DFT results

PBEsol predicts that GaIn<sub>2</sub>BAs<sub>4</sub> (I-4) has an average electron effective mass of 0.04 m₀. SevenNet-0 (machine-learned potential) gives Ge<sub>2</sub>ZrNbO<sub>6</sub> (P4/mmm) a softest optical mode frequency at q = 0 (negative if unstable) of -340.7 cm⁻¹. LAK gives WGeSi (I4mm) a density of states within about 0.2 eV of the Fermi energy of 0.091 states/eV per atom. PBE gives Zn<sub>2</sub>MgO<sub>3</sub> (Imm2) (under +1.8% shear between [001] and [100]) a theoretical lowest direct bandgap of 1.411 eV. When Zn2MgO3 (alloy, P63mc) is measured, the band gap is 3.99 eV (film, optical transmission).